ordered Mg0.25Cd0.375Zn0.375O (space group P3m1), (11-20) in-plane biaxial strain of +2.4% / PBEsol / strain energy per atom 7.580 meV per atom / average in-plane normal stress (+ tensile, − compressive) 4.018 GPa
ordered Zr0.25Hf0.75O2 (space group C222), (010) in-plane biaxial strain of -1% / PBEsol / volume 13.8 Å^3/atom
NiAl (space group R-3m) / MACE-MPA-0 (machine-learned potential) / formation energy from the elements -0.17 eV per atom [measured: NiAl (Pm-3m): formation enthalpy = -118 kJ/mol]
ordered Hf0.75Ti0.25O2 (space group Immm), +3% [100] uniaxial strain, lateral dimensions fixed / PBEsol / directionally averaged hole effective mass (harmonic mean) 1.905 m_e / applied uniaxial stress (σ > 0 for tension) 13.53 GPa
CrO (chromium monoxide) (space group P42/mmc), (001) in-plane biaxial strain of -1.6% / PBEsol / volume 10.6 Å^3/atom
PdPtGeSi (space group Pm), +1% biaxial strain in the (001) plane / PET-OMAD-S (machine-learned potential) / strain energy per atom 2.021 meV per atom / average in-plane normal stress (+ tensile, − compressive) 2.116 GPa
TaIrCo2 (space group P4/mmm), under 5 GPa / LDA (VWN) / electronic density of states near the Fermi level (within about 0.2 eV) 0.795 states/eV per atom / avg. Fermi velocity v_F 3.231 10⁵ m/s
SnGe2Se3 (space group C2/m), under 6 GPa / PBE / longest Ge–X distance (X = first-shell neighbor) 2.804 Å / relative change in volume ΔV/V_0 -8.971 %
SnSeTe (space group P3m1), at 2 GPa / PBE+D3(BJ) / length of lattice vector a 4.086 Å / c lattice constant 5.439 Å / ρ 6.870 g/cc / average nearest-neighbour interatomic distance 2.874 Å
ZrAl8 (space group I4/mmm) / PET-OMat-S (machine-learned potential) / formation energy from the elements -0.12 eV per atom
GeTe (germanium monotelluride), 2D form / PBEsol / average nearest-neighbour interatomic distance 2.698 Å / thickness d from the bottommost to the topmost atom 3.036 Å / length of lattice vector a 4.166 Å / lattice constant b 4.224 Å / average of the 3 shortest interatomic distances from the Te site 2.809 Å
InGa3P3As (space group P3m1) / PBEsol / length of lattice vector a 3.948 Å / c lattice constant 13.05 Å / ρ 4.637 g/cc / average nearest-neighbour interatomic distance 2.393 Å
LaB3O6 (lanthanum metaborate) (space group C2/c), (001) in-plane biaxial strain of +1.2% / PBEsol / directionally averaged hole effective mass (harmonic mean) 2.066 m_e / strain energy per atom 1.308 meV per atom / average in-plane normal stress (+ tensile, − compressive) 1.881 GPa
AgMg2OH3 (space group P4/mmm) / PBE (remark: doubtful: it includes the strain energy of another functional's geometry) / formation energy from the elements -0.50 eV per atom
B2 CoGa / r2SCAN / volume 11.5 Å^3/atom [measured: volume = 11.92 Å³/atom (diffraction)]
GaScO3 (space group R-3) / PBEsol / volume 10.6 Å^3/atom